Calculated properties

| formula | space group | case | method | remark | result | experimental value |
|---|---|---|---|---|---|---|
| Y2CrNiGe4 | Amm2 | - | HISS | not the ground state; doubtful: it relaxed to a cell whose proportions differ from the given one's by over 8% | volume 18.6 Å³/atom | - |
| TlGaSSe | P6_3mc | uniaxial strain ε = +1.2% along [11-20] | r2SCAN+D3(BJ) | - | energy relative to the unstrained cell 0.685 meV/atom; uniaxial stress, positive in tension 0.807 GPa | - |
| Se | P42/mnm | - | SCAN+rVV10 | doubtful: the k-mesh, or the interpolation on it, may be too coarse | volume 26.7 Å³/atom | Se (P21/c): volume = 30.13 Å³/atom (diffraction) |
| SrAuAs | P-6m2 | - | r²SCAN | - | volume 24.9 Å³/atom | - |
| La2Ti2HfZrPt4 | C222 | - | HSE06 | - | elastic Debye temperature 231.1 K | - |
| YSc4InN6 | P3m1 | - | PBEsol | - | volume 11.9 Å³/atom | - |
| In6CN2 | C2/m | - | r²SCAN | - | bulk modulus 87 GPa | - |
| Ag2CO3 | P2_1/m | - | PBEsol | doubtful: it relaxed to a cell whose proportions differ from the given one's by over 8% | electron effective mass 0.78 m_e | - |
| Sr3RuFe2O9 | P-3m1 | under biaxial strain of -1% in the (11-20) plane | r²SCAN | - | density of states within about 0.4 eV of the Fermi level 0.191 states/eV per atom; spin polarisation near the Fermi level 3.01 %; largest spin moment on one atom 3.518 μB; energy relative to the unstrained cell 2.400 meV/atom; mean in-plane stress, positive in tension -3.118 GPa | - |
| Ga7N3P3As | Imm2 | - | PET-OMAD-S (machine-learned potential) | - | bulk modulus 107 GPa | - |
| Sc6C | P-31m | - | r2SCAN+SOC | - | volume 22.3 Å³/atom | - |
| Ga8N2AsP3Sb2 | C2 | - | GW (G₀W₀@HSE06) | - | calculated smallest direct gap 1.772 eV; median energy of the optical transitions 5.012 eV | - |
| MgMnSe2 | P4/mmm | at 10 GPa | LDA | not the ground state | magnetic moment 0.95 μB/atom | - |
| ScPt2Cd | P4/mmm | at 20 GPa | SCAN | - | calculated band gap 0.00 eV | - |
| Mg2CuGaSe4 | I-4 | at a pressure of 4 GPa | HSE06 | - | calculated band gap 2.52 eV | - |
| FeCo2Ga3 | P4/mmm | +1% biaxial strain in the (001) plane | PBEsol | - | magnetic moment 0.03 μB/atom | - |
| Co5Pb | Cmmm | spins ferromagnetic | mBEEF | - | calculated band gap 0.00 eV | - |
| Al2O | I4_1/amd | - | r2SCAN+rVV10 | - | density of states within about 0.2 eV of the Fermi level 0.043 states/eV per atom | - |
| Fe3Cu | P63/mmc | - | HSE06 | - | density of states within about 0.4 eV of the Fermi level 0.484 states/eV per atom; spin polarisation near the Fermi level -60.38 %; largest spin moment on one atom 2.959 μB | - |
| antifluorite Mg2C | - | -2.25% biaxial (001) strain at constant perpendicular cell length | optB88-vdW | - | electron effective mass 0.26 m_e | - |
| Bi3SbS3 | P2_1/m | +2% biaxial (100) strain at constant perpendicular cell length | PBEsol | - | calculated smallest direct gap 0.532 eV | - |
| CrGeF4 | C2/c | at a pressure of 3 GPa | r²SCAN | - | volume 13.3 Å³/atom | - |
| ordered HgGe0.5Si0.5As2 | Fmm2 | - | PET-OMAD-S (machine-learned potential) | - | energy relative to the I-4 order 57.69 meV/atom | - |
| NbRu5NiAl5 | I-4m2 | - | optB86b-vdW | - | density of states within about 0.4 eV of the Fermi level 0.479 states/eV per atom | - |
| Au3Cd4 | I4/mmm | - | MS-B86bl | - | calculated band gap 0.00 eV | - |
| KCdCO3Cl | P-6m2 | - | SCAN | - | volume 16.2 Å³/atom | - |
| La2InO2 | I4/mmm | under biaxial strain of -1.6% in the (001) plane | PBEsol | doubtful: the average over energy may be far from the value at the Fermi level itself, and can even change the other way | density of states within about 0.2 eV of the Fermi level 0.968 states/eV per atom | - |
| SrAg2S2 | P-3m1 | - | MS0 | - | hole mass (harmonic mean over directions) 0.470 m_e | - |
| TaRuCoCu | Pmmm | - | MACE-MPA-0 (machine-learned potential) | - | formation energy -0.15 eV/atom | - |
| PdPt2Sb2 | R-3m | -2% uniaxial strain along [11-20] | r²SCAN | - | volume 19.9 Å³/atom | - |
| FeCoB2 | Imma | - | MACE-MPA-0 (machine-learned potential) | - | bulk modulus 261 GPa | - |
| CoAgSb6 | R-3 | - | PET-OMat-S (machine-learned potential) | doubtful: the cell is unstable against strain in DFT | elastic constant C11 66.65 GPa; elastic constant C12 74.47 GPa; elastic constant C13 41.28 GPa; elastic constant C33 64.89 GPa; elastic constant C44 16.31 GPa | - |